DFT results

r2SCAN+U run on scheelite lutetium vanadate finished: atomic volume = 11.3 Å³/atom; vs expt.: LuVO4 (I41/amd): volume = 12.80 Å³/atom (298 K, diffraction)
r2SCAN+rVV10 run on InGaSe3 (C2/m) finished: theoretical density = 5.60 g/cm^3, ΔE vs. competing phases = 52 meV per atom, cohesive energy per atom = 3.40 eV/atom
DFT-r2SCAN run on CsAuP (C2/m) finished: K_0 = 24 GPa
DFT-r2SCAN run on Ni2ZnAl (Fm-3m) finished: magnetic moment = 0.00 μB/atom
Boltzmann equation in r2SCAN run on Cs3CuSi4 (Pmmn), temperature: 300 finished: r2SCAN direction-averaged lattice thermal conductivity κ_L at 300 K = 0.78 W m⁻¹ K⁻¹, lattice thermal conductivity along the least conductive direction at 300 K (BTE, r2SCAN) = 0.38 W m⁻¹ K⁻¹, max/min LTC anisotropy at 300 K (DFT-r2SCAN + BTE) = 3.78, ⟨Γ/ω⟩ (phonon BTE, r2SCAN, 300 K) = 4.77 %, off-diagonal share of the lattice thermal conductivity at 300 K from r2SCAN Boltzmann transport = 9.35 %
DFT-HSE06 run on BaBiCuTe3 (Pnma) finished: computed VBM–CBM gap = 1.24 eV
DFT-r2SCAN run on Ag5Te4 (Pmm2) finished: rms electron velocity at the Fermi level = 4.88 10⁵ m/s, a-axis plasma frequency = 3.78 eV, ω_p,b = 3.93 eV, ω_p,c = 2.71 eV
Boltzmann equation in PET-MAD, on a structure that the potential relaxed and DFT didn't run on ZrO2 (zirconium oxide) (P42/mnm), temperature: 300 finished: coherence (tunnelling) conductivity normalised to total κ_L at 300 K (BTE, MLIP force constants) = 2.20 %, relative contribution of four-phonon processes to the scattering of heat-carrying modes at 300 K, from the Boltzmann transport equation with a machine-learned potential = 5.7 %, MLIP-BTE mean free path Λ_50 at 50% thermal conductivity accumulation at 300 K = 23.5 nm, a-axis lattice thermal conductivity at 300 K (BTE, machine-learned potential) = 15.27 W m⁻¹ K⁻¹, MLIP-based phonon thermal conductivity in the b direction at 300 K from Boltzmann transport theory = 15.27 W m⁻¹ K⁻¹, lattice thermal conductivity along the c axis at 300 K (BTE, MLIP) = 21.39 W m⁻¹ K⁻¹; vs expt.: ZrO2 (phase not stated): thermal conductivity = 1.97 W/(m K), thermal conductivity = 2 W/(m K) (typical value)